Simulation summary

Q: What does DFT-PBEsol give for Ni2Co3Fe5 in Cmmm, no. 65 (+2% (001) biaxial strain, out-of-plane dimension fixed)?
A: The calculated band gap is 0.0 eV.

When Mg0.5Zn0.5O (alloy) is measured, the band gap is 4.5 eV (film, metastable solid solution).
Q: What does GW (G₀W₀@PBE) give for MgZnO2 in R-3m?
A: The calculated band gap is 4.5 eV.

Task: estimate the DFT-r2SCAN result for SnCu2Ag in Pm, no. 6 (uniaxially strained by +1.6% along [010]).
Answer: calculated band gap 0.0 eV

Task: estimate the rSCAN result for Cd2RbKF6 in Fm-3m, no. 225 (in the KRbMn2F6 lattice).
Answer: calculated band gap 3.9 eV

Q: What does DFT-HSE06 give for SnTiCa2O6 in Fm-3m, no. 225?
A: The calculated band gap is 4.9 eV.

Experiment gives unstrained TiBaO3 (P4mm) a band gap of 3.2 eV.
Q: What does GW (G₀W₀@PBE) give for orthorhombic TiBaO3 ((010)-plane biaxial strain: -4.5%)?
A: The calculated band gap is 3.9 eV.

Task: estimate the PBEsol+D3(BJ) result for cubic perovskite AlBiO3 in Pm-3m, no. 221 (at 8 GPa).
Answer: calculated band gap 1.7 eV

When unstrained CaSe (NaCl type, Fm-3m) is measured, the band gap is 3.85 eV (single crystal, 2 K, indirect, X conduction band to Γ valence band).
Q: What does SCAN give for rock-salt CaSe (under uniaxial strain of +1.5% in the [110] direction, other dimensions fixed)?
A: The calculated band gap is 2.5 eV.

Q: What does LDA+U give for VTiO4 in Pc, no. 7?
A: The calculated band gap is 0.9 eV.

Task: estimate the HSEsol result for InNbO4 in Cmmm (on the lattice of BiNbO4).
Answer: calculated band gap 3.0 eV

In experiments on HfO2 (phase not stated), the band gap is 5.5 eV (approximate).
Task: estimate the HSE06@PBE result for anatase HfO2 in I4_1/amd, no. 141.
Answer: calculated band gap 6.2 eV

Q: What does DFT-PBEsol give for VNiAs2 in Pmn2_1, no. 31 (uniaxially strained by -0.8% along [100])?
A: The calculated band gap is 0.0 eV.